At the AM05 level, cubic strontium stannate shows a mean atomic volume of 13 Å^3/atom. As measured, SrSnO3 (Pnma) has a volume of 13.13 Å³/atom (diffraction).